Simulation summary

DFT-PBE predicts that Sc₇InN₈ (space group P2/m) (+3% biaxial strain parallel to (001)) has a lattice parameter a of 5.731 Å, a lattice constant b of 3.313 Å, a lattice constant c of 10.51 Å, a calculated density of 4.579 g/cm^3, a ⟨d_NN⟩ of 2.283 Å and a minimum first-shell coordination distance d_min of N of 2.242 Å.
RPBE predicts that TiN (space group Fm3̄m) (fixed ZrN cell) (remark: without LO-TO splitting) has a highest phonon wavenumber at q = 0 (without LO–TO splitting) of 224 cm^-1.
DFT-r2SCAN predicts that hexagonal MoP (-0.5% biaxial strain parallel to (0001)) has a volume per atom of 14.3 A^3/atom. Experiment gives unstrained MoP (P-6m2) a volume of 14.35 Å³/atom (diffraction).
DFT-PBEsol predicts that PtAgCuAl (space group Pmmm) (+2% biaxial strain parallel to (001)) has a lattice parameter a of 3.650 Å, a lattice constant b of 3.948 Å, a lattice constant c of 3.994 Å, a calculated density of 11.35 g/cm^3, a ⟨d_NN⟩ of 2.688 Å and a minimum first-shell coordination distance d_min of Ag of 2.688 Å.